First-principles data

compound, space group, theory, bulk modulus B [GPa], experiment
tetragonal TaW7, P4/mmm, r2SCAN meta-GGA, 305, -
tetragonal Sr4CaO5, I4/m, r2SCAN meta-GGA, 97, -
tetragonal PbSi3, P-4m2, r2SCAN meta-GGA, 69, -
cubic Mg2Si, -, r²SCAN+rVV10, 59, bulk modulus = 55 GPa
FePt5, Cmmm, r2SCAN meta-GGA, 253, -
Nb2Se3, P21/m, r²SCAN+rVV10, 81, -
hexagonal BaZrSi3O9, P-6c2, r2SCAN meta-GGA, 109, -
monoclinic RhHgTl3, C2/m, r²SCAN+rVV10, 54, -
triclinic Ag2CdSiTe3Se, P1, r²SCAN+rVV10, 43, -
orthorhombic SrHF3, Pnma, r²SCAN+rVV10, 64, -
monoclinic ScInTe3, C2/m, r2SCAN meta-GGA, 38, -
Mn5Fe5Ga2, C2/m, r2SCAN meta-GGA, 118, -
cubic Cs2AgBiBr6, Fm-3m, r²SCAN+rVV10, 28, bulk modulus = 27.3 GPa
orthorhombic Sc2CoP, Amm2, r2SCAN meta-GGA, 106, -
trigonal SrMnTeO6, P312, r2SCAN meta-GGA, 110, -
tetragonal InAlSb2, I-42d, r²SCAN+rVV10, 52, -